First-principles data

Compound	Symmetry	Theory	Bulk modulus [GPa]	experiment
monoclinic UWO6	P2_1	r2SCAN+U	49	-
SrMg5Pd	Cmcm	r2SCAN	40	-
orthorhombic K2PdP2	Cmcm	r2SCAN+rVV10	28	-
triclinic Hg2Mo2O7	P-1	r2SCAN	38	-
K6Ta3Nb3O12(BO3)4	Pm	r2SCAN	147	-
hexagonal MgS (magnesium monosulfide)	P6_3/mmc	r2SCAN	65	MgS (Fm-3m): bulk modulus 78.9 GPa (powder, high-pressure equation of state)
orthorhombic germanium(II) sulfide	Pnma	r2SCAN+D4	30	bulk modulus 40.7 GPa (alpha-SnS type)
orthorhombic Sr2AuScO4	Pbcn	r2SCAN	91	-
rhombohedral Mn4AlSi3	R3	r2SCAN	166	-
monoclinic ScGaO3	C2/m	r2SCAN	160	-
triclinic W2Si3O12	P1	r2SCAN	29	-
rhombohedral Sc2PdB3C3Bi	R3	r2SCAN	112	-
trigonal In4Se2S3	P-3m1	PBEsol	32	-
PbVO3	I4/m	r2SCAN+U	72	-
cubic NbVTc2	Fm-3m	r2SCAN	258	-
cubic MgCoMo4O8	F-43m	r2SCAN+U	163	-
rhombohedral MgScS2	R-3m	r2SCAN	90	-
trirutile Ta2VO6	-	r2SCAN+U	206	-
orthorhombic AgHgInS3	C222_1	r2SCAN+rVV10	49	-
orthorhombic Ra2SiO4	Pnma	r2SCAN	76	-
alpha-divanadium pentoxide	Pmmn	r2SCAN	65	bulk modulus 50 GPa
tetragonal V2ReMn	P4/mmm	r2SCAN	168	-
Th3P4-type Th3As4	-	r2SCAN	101	-
BaFe2O4	P21	r2SCAN+U	70	-
orthorhombic LiBa3Nb2O5(BO3)2F	Amm2	PBEsol	106	-
hexagonal Sr3AuSi5	P-62m	r2SCAN	69	-
orthorhombic YTiSbO6	Pna2_1	r2SCAN	183	-
monoclinic Ba2Zn2ClF7	P2_1/m	r2SCAN	65	-
Lu3C2	P-3m1	r2SCAN+D4	75	-
cubic LiMgIrSn	F-43m	r2SCAN+rVV10	115	-
trigonal Na7YSeS	P3m1	r2SCAN	13	-
orthorhombic ScCoAlSi	Cmc2_1	r2SCAN	131	-